DFT results

[PBEsol] LiSc [P4/mmm, no. 123]: density = 2.020 g/cm³, mean distance to the nearest neighbour = 2.957 Å, mean distance from Sc to its 12 nearest neighbours = 3.128 Å, mean distance from Li to its 12 nearest neighbours = 3.128 Å
[PBEsol] Li₂CuAgGa₄S₈ [Amm2, no. 38]: density = 3.779 g/cm³, mean distance to the nearest neighbour = 2.321 Å, lattice constant a = 7.466 Å, lattice constant b = 7.457 Å, lattice constant c = 11.38 Å, mean distance from Cu to its 4 nearest neighbours = 2.303 Å
[r2SCAN] CoCu₅S₈ [R3̄m, no. 166]: density = 4.678 g/cm³, mean distance to the nearest neighbour = 2.258 Å, lattice constant a = 6.809 Å, lattice constant c = 16.80 Å, mean distance from Co to its 4 nearest neighbours = 2.255 Å, mean distance from Cu to its 4 nearest neighbours = 2.305 Å
[PBEsol] GaBAsN [Cm, no. 8]: density = 5.631 g/cm³, mean distance to the nearest neighbour = 1.806 Å, lattice constant a = 5.687 Å, lattice constant b = 9.714 Å, lattice constant c = 5.428 Å, β of the conventional cell = 91.11 °
[PBEsol] ZrTiSi₂O₈ [P1, no. 1]: density = 2.091 g/cm³, mean distance to the nearest neighbour = 1.678 Å, lattice constant a = 5.644 Å, lattice constant b = 5.646 Å, lattice constant c = 9.298 Å, mean distance from Ti to its 4 nearest neighbours = 1.804 Å
[PBEsol] CaPbHf₂O₆ [Pmm2, no. 25]: density = 8.435 g/cm³, mean distance to the nearest neighbour = 2.106 Å, lattice constant a = 4.053 Å, lattice constant b = 8.130 Å, lattice constant c = 4.184 Å, mean distance from Hf to its 5 nearest neighbours = 2.035 Å
[r2SCAN] BiOI [Pnma]: density = 7.313 g/cm³, mean distance to the nearest neighbour = 2.481 Å, lattice constant a = 7.539 Å, lattice constant b = 4.103 Å, lattice constant c = 10.33 Å, mean distance from I to its 3 nearest neighbours = 3.394 Å; vs experiment: BiOI (tetragonal, P4/nmm): density = 7.92 g/cm³ (298 K)
[PBE] In₂AsO₅ [P1̄, no. 2]: density = 5.732 g/cm³, mean distance to the nearest neighbour = 1.888 Å, lattice constant a = 5.410 Å, lattice constant b = 6.584 Å, lattice constant c = 7.098 Å, mean distance from As to its 4 nearest neighbours = 1.715 Å
[PBEsol] Ti2Zn5Rh [I4/mmm]: density = 7.688 g/cm³, mean distance to the nearest neighbour = 2.652 Å, lattice constant a = 5.303 Å, lattice constant c = 8.072 Å, mean distance from Rh to its 12 nearest neighbours = 2.720 Å, mean distance from Zn to its 12 nearest neighbours = 2.720 Å
[PBE] FeRuZnGe [I4/mmm]: density = 9.219 g/cm³, mean distance to the nearest neighbour = 2.530 Å, lattice constant a = 4.262 Å, lattice constant c = 11.70 Å, mean distance from Ru to its 14 nearest neighbours = 2.773 Å, mean distance from Fe to its 14 nearest neighbours = 2.744 Å
[PBEsol] CsRb₃O₄ [C2, no. 5]: density = 4.151 g/cm³, mean distance to the nearest neighbour = 2.154 Å, lattice constant a = 7.372 Å, lattice constant b = 7.132 Å, lattice constant c = 7.377 Å, β of the conventional cell = 110.7 °
[r2SCAN] Si4SnGe3 [P-43m]: density = 4.101 g/cm³, mean distance to the nearest neighbour = 2.440 Å, lattice constant a = 5.665 Å, mean distance from Sn to its 4 nearest neighbours = 2.539 Å, mean distance from Ge to its 4 nearest neighbours = 2.425 Å
[PBEsol] monoclinic ZrO2 [P21/c]: density = 5.856 g/cm³, mean distance to the nearest neighbour = 2.084 Å, lattice constant a = 5.131 Å, lattice constant b = 5.215 Å, lattice constant c = 5.297 Å, β of the conventional cell = 99.59 °; vs experiment: density = 5.82 g/cm³ (monoclinic), a = 5.147, b = 5.204, c = 5.313 Å (X-ray powder diffraction, on the paper's own axes)
[r²SCAN+D3(BJ)] WMoTe₂Se₂ [Pm, no. 6]: density = 8.286 g/cm³, mean distance to the nearest neighbour = 2.591 Å, lattice constant a = 5.905 Å, lattice constant b = 3.414 Å, lattice constant c = 13.78 Å, β of the conventional cell = 91.72 °
[PBE] BaSrRuSnO₆ [I4̄, no. 82]: density = 6.562 g/cm³, mean distance to the nearest neighbour = 2.161 Å, lattice constant a = 5.758 Å, lattice constant c = 8.255 Å, mean distance from Sr to its 8 nearest neighbours = 2.735 Å, mean distance from Ba to its 8 nearest neighbours = 2.808 Å
[PBEsol] MnCo₃B₄ [Pm, no. 6]: density = 7.453 g/cm³, mean distance to the nearest neighbour = 1.952 Å, lattice constant a = 3.915 Å, lattice constant b = 3.020 Å, lattice constant c = 5.182 Å, β of the conventional cell = 90.40 °
[r2SCAN] CuAgCr₂Ti₂S₈ [Imm2, no. 44]: density = 4.058 g/cm³, mean distance to the nearest neighbour = 2.358 Å, lattice constant a = 7.088 Å, lattice constant b = 7.199 Å, lattice constant c = 10.07 Å, mean distance from Cu to its 4 nearest neighbours = 2.289 Å
[PBEsol] SnGe3 [P3m1]: density = 5.441 g/cm³, mean distance to the nearest neighbour = 2.514 Å, lattice constant a = 4.154 Å, lattice constant c = 6.875 Å, mean distance from Ge to its 4 nearest neighbours = 2.541 Å
[PBEsol] PbAs₂O₆ [P3̄1m, no. 162]: density = 6.538 g/cm³, mean distance to the nearest neighbour = 1.932 Å, lattice constant a = 4.925 Å, lattice constant c = 5.478 Å, mean distance from As to its 6 nearest neighbours = 1.857 Å; vs experiment: density = 6.42 g/cm³ (288 K, specific gravity 15/15 C, crystalline salt), a = 4.87, c = 5.49 Å (PbSb2O6 type)
[PBEsol] Zr₄CN₃ [Pm3̄m, no. 221]: density = 7.233 g/cm³, mean distance to the nearest neighbour = 2.291 Å, lattice constant a = 4.582 Å, mean distance from N to its 6 nearest neighbours = 2.291 Å, mean distance from C to its 6 nearest neighbours = 2.291 Å
[PBE+D3(BJ)] Hf₂ZrTiCl₁₂ [P3̄1m, no. 162]: density = 3.757 g/cm³, mean distance to the nearest neighbour = 2.492 Å, lattice constant a = 6.300 Å, lattice constant c = 11.85 Å, mean distance from Zr to its 6 nearest neighbours = 2.537 Å, mean distance from Ti to its 6 nearest neighbours = 2.466 Å
[PBEsol] HfPb₂Si₃N₈ [C2, no. 5]: density = 7.467 g/cm³, mean distance to the nearest neighbour = 1.813 Å, lattice constant a = 9.815 Å, lattice constant b = 7.035 Å, lattice constant c = 6.717 Å, β of the conventional cell = 130.8 °
[PBE] AgPtNi₂Cd₃Sn₃ [Pm, no. 6]: density = 9.266 g/cm³, mean distance to the nearest neighbour = 2.691 Å, lattice constant a = 5.483 Å, lattice constant b = 4.506 Å, lattice constant c = 8.078 Å, β of the conventional cell = 90.27 °
[PBEsol] GeHf2O6 [C2]: density = 5.809 g/cm³, mean distance to the nearest neighbour = 1.825 Å, lattice constant a = 9.332 Å, lattice constant b = 6.133 Å, lattice constant c = 5.510 Å, β of the conventional cell = 107.7 °